{"compound": "high-pressure hexagonal dilithium carbonate", "method": "DFT-r2SCAN", "V/N [Å3/atom]": 8.0, "experiment": "Li2CO3 (C2/c): volume = 9.74 Å³/atom (diffraction)"}
{"compound": "Zn3ScS4", "space_group": "Cmmm, #65", "method": "vdW-DF-C09", "V/N [Å3/atom]": 16.6}